First-principles data

Formula; Space group; Case; experimental value; Theory; Remark; Result
Mg₃ZnS₄; Pm3̄m; -; -; HSE06@PBE; -; calculated lowest direct bandgap 1.206 eV
InAlO₃; R3; -; -; DFT (PBE); -; average electron effective mass 0.26 mₑ
CrTaS2Se2; P3m1; -; -; rev-vdW-DF2; -; electronic density of states near the Fermi level (within about 0.2 eV) 0.512 states/eV per atom
K₆MgTe₄; P6₃mc; -; -; PET-MAD-S 1.6 (machine-learned potential); -; formation enthalpy -1.29 eV/atom
L12 AuCu₃; -; (001) plane strained biaxially by -1.6%; unstrained AuCu3 (Pm-3m): volume = 13.08 Å³/atom (diffraction); r2SCAN meta-GGA; -; atomic volume 12.9 Å^3/atom
PtPdFe₂; C2/m; -; -; DFT (PBE); -; atomic volume 14.2 Å^3/atom
PtNiCu2; C2/m; +1.5% biaxial strain in the (010) plane; -; PET-OMat-S (machine-learned potential); -; atomic volume 12.8 Å^3/atom
ScFe₆Ge₆; P6/mmm; ferromagnetic configuration; ScFe6Ge6 (P6/mmm): ordered moment = 1.52 μB (for Fe, 2 K, powder neutron diffraction); DFT (PBEsol); -; "electronic density of states near the Fermi level (within about 0.4 eV) 0.802 states/eV per atom; spin polarisation of the electronic states near the Fermi level -24.57 %; largest single-site spin moment (m_max) 1.942 Bohr magnetons"
Ti₅SiN₈; I4̄; ε = +2% along [100], all other strain components zero; -; DFT (PBE); doubtful; directionally averaged hole effective mass (harmonic mean) 1.472 mₑ
cristobalite-type BPO₄; I4̄; -; volume = 10.38 Å³/atom (diffraction); MACE-MPA-0+D3(BJ) (machine-learned potential); -; atomic volume 10.6 Å^3/atom
ZrNb2MoN4; P2/m; -; -; PET-OMat-S (machine-learned potential); -; lowest optical-branch frequency at the BZ center (negative for an imaginary mode) -89.27 cm⁻¹
2H-WSe₂; -; (0001) plane strained biaxially by +1.5%; unstrained WSe2 (P63/mmc): volume = 20.26 Å³/atom (diffraction); PET-OMAD-S+D3(BJ) (machine-learned potential); -; atomic volume 19.3 Å^3/atom
TiZrNTe₂; -; two-dimensional (2D) nanosheet, isotropic in-plane strain of -0.75%; -; MACE-MPA-0 (machine-learned potential); -; "E(ε) − E(0) 1.046 meV per atom; mean normal membrane stress (tension positive) -1.094 N/m"
VNiGeSi; Pmn2₁; -; -; DFT (PBE); doubtful: it includes the strain energy of another functional's geometry; formation enthalpy -0.15 eV/atom
WZrC₂; R3̄m; -; -; PET-OMat-S (machine-learned potential); -; atomic volume 11.6 Å^3/atom
Sr2HfPbO6; P4/mmm; at 6 GPa; -; DFT (PBEsol); -; bulk modulus 178 GPa